DFT results

crystal & symmetry & system & method & remark & result & measured \\
\hline
Rh$_3$Ir$_2$ & P$\bar{1}$, triclinic & Vac$_{Ir}^{0}$ center (next to 5 Ir and 7 Rh), 30-atom simulation cell, Rh-rich chemical potentials & BEEF-vdW & doubtful: it includes the strain energy of another functional's geometry & ΔE$_f$ 1.44 eV & - \\
OsKOBr$_4$ & C2/m, monoclinic & ultrathin sheet, layer number N = 1 & rVV10 & doubtful & net magnetization 0.00 μB per atom & - \\
(110)-oriented Mn$_2$TaSi surface & Fm$\bar{3}$m, cubic & slab thickness = 4.1 Å & PBEsol+SOC & - & WF 4.46 eV & - \\
In$_6$Ni$_4$La & I$\bar{4}$2m, tetragonal & - & GGA-PBEsol & - & D(E) averaged from about 0.4 eV below to about 0.4 eV above E$_F$ 0.460 states/eV per atom & - \\
(10$\bar{1}$0)-oriented Ca$_2$H$_3$Br surface & P$\bar{3}$m1, trigonal & slab thickness = 10.0 Å & GW (G₀W₀@r2SCAN) & doubtful & computed min. direct gap 3.981 eV & - \\
VSr$_3$Si$_2$O$_8$ & P$\bar{3}$m1, trigonal & - & HSE12s & - & computed largest energy gap near the Fermi level 3.896 eV; computed ε(lowest unoccupied) − ε(highest occupied) 3.896 eV; max. atomic spin moment m$_s$ 2.415 μ_B & - \\
(10$\bar{1}$1)-oriented Al$_2$ZnLa$_4$ surface & R$\bar{3}$m, rhombohedral & slab thickness = 13.4 Å & rev-vdW-DF2 & - & WF 3.12 eV & - \\
TiZr$_4$Hf$_3$N$_8$ & Cm, monoclinic & Vac$_{N}^{0}$ center (site 8 of 8), pure-element reservoirs, 48-atom supercell & HSE & doubtful: it includes the strain energy of another functional's geometry & ΔE$_f$ 3.26 eV & - \\
(100)-oriented Nb$_2$Hf$_2$CN$_2$ surface & Imm2, orthorhombic & slab thickness = 11.0 Å & HSE & doubtful: it includes the strain energy of another functional's geometry & surface energy σ 1.74 J m⁻² & - \\
Ge$_7$C & P$\bar{4}$3m, cubic & Vac$_{Ge}^{0}$ center (next to 4 Ge), simulation box of 32 atoms & DFT-LDA & - & D(E) averaged from about 0.4 eV below to about 0.4 eV above E$_F$ 0.281 states/eV per atom & - \\
TiHfS$_2$Se$_2$ & C2/m, monoclinic & ultrathin sheet, 2-layer stack & HSE06+D3 & - & computed electronic band gap 0.76 eV & - \\
MnCu$_4$Se$_4$ & I$\bar{4}$2m, tetragonal & - & TM & - & net magnetization 0.34 μB per atom & - \\
(110)-oriented IrTaHf$_2$ surface & P4/mmm, tetragonal & slab thickness = 9.2 Å & SCAN+rVV10 & - & D(E) averaged from about 0.2 eV below to about 0.2 eV above E$_F$ 0.793 states/eV per atom & - \\
Bi$_3$GaHf$_2$ & P$\bar{4}$m2, tetragonal & Vac$_{Bi}^{0}$ center (5-fold site), simulation box of 24 atoms & HSE & - & D(E) averaged from about 0.4 eV below to about 0.4 eV above E$_F$ 0.385 states/eV per atom & - \\
In$_3$Tl$_3$Au$_6$Ba$_2$ & Pm, monoclinic & - & r²SCAN & - & D(E) averaged from about 0.4 eV below to about 0.4 eV above E$_F$ 0.355 states/eV per atom; ΔH$_{mix}$ relative to BaAu$_3$In$_3$ (Pmmn) and BaAu$_3$Tl$_3$ (Pmmn) -0.504 meV atom⁻¹; isotropic Poisson ratio (VRH) 0.334; polycrystalline longitudinal elastic wave velocity v$_l$ 2.759 km s⁻¹; transverse elastic wave velocity in the polycrystal 1.377 km s⁻¹; θ$_D$^el 156.5 K & - \\
AlAg$_2$Ti & Fm$\bar{3}$m, cubic & - & GGA-PBEsol & - & D(E) averaged from about 0.4 eV below to about 0.4 eV above E$_F$ 0.692 states/eV per atom & - \\
MgHgZn2Te4 & P3m1 & (11-20) surface, 11.0 Å film & SCAN+rVV10 & - & conduction band minimum below the vacuum level 3.84 eV & - \\
V$_4$O$_2$HF$_7$ & P1, triclinic & - & r²SCAN & - & theoretical density 3.816 g/cc; mean nearest-neighbor separation 1.881 Å; a-axis length 4.804 Å; lattice constant b 5.461 Å; unit cell dimension c 6.755 Å; mean interatomic distance between fluorine and its 2 nearest neighbouring atoms 2.013 Å & - \\
rhombohedral TaBiBa$_2$O$_6$ & - & Ru$_{Ta}$ center, 1/4 substitution & HSE & - & computed largest energy gap near the Fermi level 1.693 eV; computed ε(lowest unoccupied) − ε(highest occupied) 1.693 eV; total spin moment m$_s$ of the cell 3 μ_B; max. atomic spin moment m$_s$ 1.915 μ_B & TaBiBa2O6 (R-3): band gap 3.2 eV (film, 40 nm, optical absorption) \\
Au$_8$Sb & - & (110)-cut slab, approximately 13 Å thick, with Ag on the outermost Au sites & EV93 & - & D(E) averaged from about 0.2 eV below to about 0.2 eV above E$_F$ 0.345 states/eV per atom & - \\
B2 RuV & - & Cu$_{V}$ center, 1/16 substitution & r²SCAN & - & substitution energy -0.40 eV & - \\
zircon VScO$_4$ & - & W$_{Sc}$ center, 1/6 substitution & HSE & - & computed largest energy gap near the Fermi level 1.909 eV; computed ε(lowest unoccupied) − ε(highest occupied) 0.980 eV; total spin moment m$_s$ of the cell 3 μ_B; max. atomic spin moment m$_s$ 1.278 μ_B & undoped VScO4 (I41/amd): optical gap 3.49 eV (77 K, lowest band of the luminescence excitation spectrum) \\
Mn2SiGe & P21 & - & N12 & - & D(E) averaged from about 0.4 eV below to about 0.4 eV above E$_F$ 0.819 states/eV per atom; spin polarization near the Fermi level -23.43 %; max. atomic spin moment m$_s$ 1.068 μ_B & - \\
Y2ZrO5 & C2/c & neutral Y interstitial, 32-atom cell & GW (G₀W₀@r2SCAN) & - & computed largest energy gap near the Fermi level 3.677 eV; computed ε(lowest unoccupied) − ε(highest occupied) 0.853 eV & - \\